Q: What does HSE06 hybrid DFT give for Ag substituting for Ca in CaScAuSe3 in P21/m (1 in 4)?
A: The calculated widest gap near the Fermi level is 0.242 eV and the calculated gap between filled and empty levels is 0.000 eV.

Q: What does TASK give for rhombohedral CaIn2PbBr6 in R3?
A: The calculated widest gap near the Fermi level is 4.561 eV and the calculated gap between filled and empty levels is 4.561 eV.

In experiments on undoped CuSiO3 (dehydrated dioptase, R-3), the band gap is 3.52 eV (powder, 300 K, UV-VIS reflectance).
Q: What does MN12-SX give for Au substituting for Cu in CuSiO3 in Pmma (1 in 6) (remark: not the ground state; doubtful)?
A: The calculated widest gap near the Fermi level is 2.231 eV.

Task: estimate the evGW@r2SCAN result for half-Heusler VCoGe.
Answer: calculated widest gap near the Fermi level 0.776 eV and calculated gap between filled and empty levels 0.776 eV